Calculated properties

| compound | symmetry | theory | formation energy [eV/atom] | experimental value |
|---|---|---|---|---|
| hexagonal Ce3Al | - | DFT (PBE) | -0.16 | formation enthalpy = -110 kJ/mol (give or take 0.02, at 300 K, by direct isoperibol calorimetry) |
| BaTi4O9 | Pmmn | HSE06 hybrid DFT | -3.23 | - |